Compound; Space group; System; Method; Remark; Result; measured
MgZnSnO4; Imma; -; PBE; -; bulk modulus 145 GPa; -
Ni3Te2 (010); P21/m; 7.5-Å-thick slab; PBEsol; -; WF 4.72 eV; -
willemite-II silicon nitride; I-43d; O at the N position (O_N), site fraction 1/16; rSCAN; -; "calculated widest band gap in the vicinity of the Fermi level 4.111 eV; calculated HOMO-LUMO energy gap ΔEHL 0.000 eV"; undoped Si3N4 (amorphous): band gap = 5.0 eV (approximate value)
tin monophosphide; P-3m1; Bi at the Sn position (Bi_Sn), site fraction 1/18; PBE; -; average DOS within approximately ±0.4 eV of the Fermi level 0.245 states/eV per atom; -
diamond cubic Si; Fd-3m; -; PBE0; -; calculated electronic band gap 1.90 eV; band gap = 1.1 eV (diamond structure, 0 K)
ordered Hg0.4Zn0.6S; R3m; -; r2SCAN; doubtful: it includes the strain energy of another functional's geometry; formation enthalpy -0.65 eV/atom; -
NiTeSe (11-20); P3m1; 9.3-Å-thick slab; PBEsol; -; WF 4.83 eV; -
Ni2TlS2; -; (101) film, roughly 7 Å in thickness, outermost S sites occupied by O; PBE; -; "average DOS within approximately ±0.2 eV of the Fermi level 0.911 states/eV per atom; spin polarization P close to the Fermi level -23.81 %; largest atomic spin magnetic moment 0.777 μ_B"; -
HfZrN2; P-6m2; (11-20) surface, 6.3 Å film; PBE; -; surface formation energy 2.39 J m⁻²; -
alpha-Ga2O3; R-3c; (0001) surface, 9.0 Å film; LDA; -; IP 7.17 eV; -
TiCoNi2Al2; Amm2; neutral Al vacancy defect (Vac_Al) (next to 4 Al, 4 Co, 4 Ni and 2 Ti), 24 atoms per supercell, pure elements as reference; PBE; doubtful: it includes the strain energy of another functional's geometry; E_f 2.63 eV; -
zinc blende Si0.5Ge0.5 (110); F-43m; H-passivated thin film, t = 5.9 Å; PBEsol; -; conduction band minimum below the vacuum level 3.25 eV; -
gamma-gallium(II) selenide; -; neutral Ga-on-Se antisite defect (Ga_Se) (site 1 of 2), 52-atom supercell, Se-rich conditions; r2SCAN+D4; doubtful: it includes the strain energy of another functional's geometry; E_f 4.69 eV; -
MnP-type NiSi; Pnma; -; LDA; -; average volume per atom 11.6 Å3/atom; volume = 12.15 Å³/atom (diffraction)
ZrTiN2; P4/mmm; (110) surface, 6.6 Å film; LDA; -; WF 2.72 eV; -
3R-niobium disulphide; R3m; sheet, 1 layer thick; PET-OMat-S (machine-learned potential); doubtful: it includes the strain energy of another functional's geometry; formation enthalpy -1.02 eV/atom; -
In2GaSe3; Cm; -; PBE+D3; -; calculated direct band gap 0.413 eV; -
GeSb2Se2Te2; R3m; sheet, 1 layer thick; rev-vdW-DF2; -; formation enthalpy 0.02 eV/atom; -
alpha-quartz GeO2; P3221; (0001) surface, 9.6 Å film; MACE-MPA-0 (machine-learned potential); -; surface formation energy 0.49 J m⁻²; -
Cs3Ba; Fm-3m; -; PBEsol; -; "average DOS within approximately ±0.4 eV of the Fermi level 1.553 states/eV per atom; GH 1.43 GPa; isotropic Young's modulus in the Voigt–Reuss–Hill (VRH) scheme 3.72 GPa; νH 0.305"; -
InGa2Al3N6; P1; neutral N vacancy (site 1 of 6), 24-atom cell; PBEsol; doubtful: it relaxed to a cell whose proportions differ from the given one's by over 8%; "total spin magnetic moment of the cell 0.287 μ_B; largest atomic spin magnetic moment 0.062 μ_B"; -
gallium(III) phosphide; -; -; LDA; -; "calculated widest band gap in the vicinity of the Fermi level 1.311 eV; calculated HOMO-LUMO energy gap ΔEHL 1.311 eV"; band gap = 2.26 eV (zinc blende, indirect)
PbSi2 (11-20); P3m1; 4.2-Å-thick slab; RPBE; -; conduction band minimum below the vacuum level 4.04 eV; -
ordered Mg1.5Zn0.5In; P-62m; neutral B at an interstitial site (B_i), simulation box of 36 atoms; PBEsol; -; average DOS within approximately ±0.4 eV of the Fermi level 0.384 states/eV per atom; -